DFT results

compound  symmetry  case  functional  elastic Debye temperature [K]  experimental value
rock salt GaAs  -  -  RPBE  224.9  GaAs (zincblende, F-43m): Debye temperature = 344 K (300 K)
LiPSe$_2$  C2/m  -  PET-OMat-S (machine-learned potential)  218.1  -
CrSi2  I4/mmm  -  r²SCAN  880.0  CrSi2 (P6222): Debye temperature = 793 K (single crystal, from elastic constants, from the single-crystal elastic constants of Nakamura)
InScZnO$_4$  R3m  -  DFT-LDA  459.8  -
Ga$_2$AlAs$_3$  Cm  -  MACE-MPA-0 (machine-learned potential)  309.2  -
B$_4$P$_2$AsSb  Pmm2  -  MACE-MPA-0 (machine-learned potential)  530.0  -
LaAgLi  P$\bar{6}$m2  -  vdW-DF  176.8  -
RuGa2  Fddd  on the lattice of RuAl2  r²SCAN  460.6  unstrained RuGa2 (orthorhombic TiSi2 type, Fddd): Debye temperature = 450 K (ceramic, from elastic constants, ultrasonic pulse echo)
AgTlSe2  P3m1  -  GGA-PBE  130.6  -
wurtzite GaP  P6$_3$mc  -  r2SCAN+D3(BJ)  446.1  GaP (F-43m): Debye temperature = 446 K (300 K)
ZrO$_2$  Pca2$_1$  -  GGA-PBEsol  614.5  -
Rb$_2$P$_3$  Fmmm  -  GGA-PBE  181.1  -